DFT results

* BiGa$_2$In$_2$P$_2$Sb [P3m1], 1/1 superlattice: LDA electronic density of states near the Fermi level (within about 0.4 eV) 0.231 states/eV per atom
* AsGa$_3$Sb$_2$ [P3m1]: PBE ΔE$_f$ -0.2 eV per atom
* Se$_2$W, atomically thin sheet, double layer, 180° relative rotation, Se facing a hollow of the other layer: r2SCAN+rVV10 theoretical minimum direct band gap 1.776 eV
* In2SeS, sheet, two layers, turned 180°, S over Se: BLYP+D3(BJ) interlayer binding energy of the bilayer 0.357 J/m^2
* ordered PdSi$_{0.5}$Ge$_{0.5}$ [Pmc2$_1$], 3/3 superlattice: PET-OMAD-S (machine-learned potential) ΔE$_f$ -0.6 eV per atom
* tetragonal AgInSe$_2$: PBE theoretical electronic band gap 0.0 eV; vs measured: band gap 1.2 eV (powder, optical band gap)
* Ge$_2$Si$_2$WZr [Amm2]: PBE ΔE$_f$ -0.2 eV per atom
* ordered Hf$_{0.25}$Ti$_{0.25}$Zr$_{0.5}$N [P$\bar{6}$m2], 1/1 superlattice: PET-OMAD-S (machine-learned potential) bulk modulus B$_0$ 243 GPa
* Ga2TeSe, sheet: LDA (remark: doubtful) CBM depth below vacuum 4.2 eV
* ZrTi [P-6m2], 1 + 1 superlattice: PBEsol density 5.877 g cm⁻³, mean nearest-neighbor separation 3.002 angstrom, length of lattice vector a 3.057 angstrom, lattice parameter c 4.857 angstrom, mean separation ⟨d⟩ between zirconium and its 12 closest neighbors 3.029 angstrom, mean separation ⟨d⟩ between titanium and its 12 closest neighbors 3.029 angstrom
* A15 SnTa$_3$: PW91 (remark: doubtful) electronic density of states near the Fermi level (within about 0.4 eV) 0.916 states/eV per atom
* ordered ZrMo$_{0.5}$W$_{0.5}$N$_2$ [P$\bar{6}$m2], 1/1 superlattice: PBE atomic volume 13 A^3/atom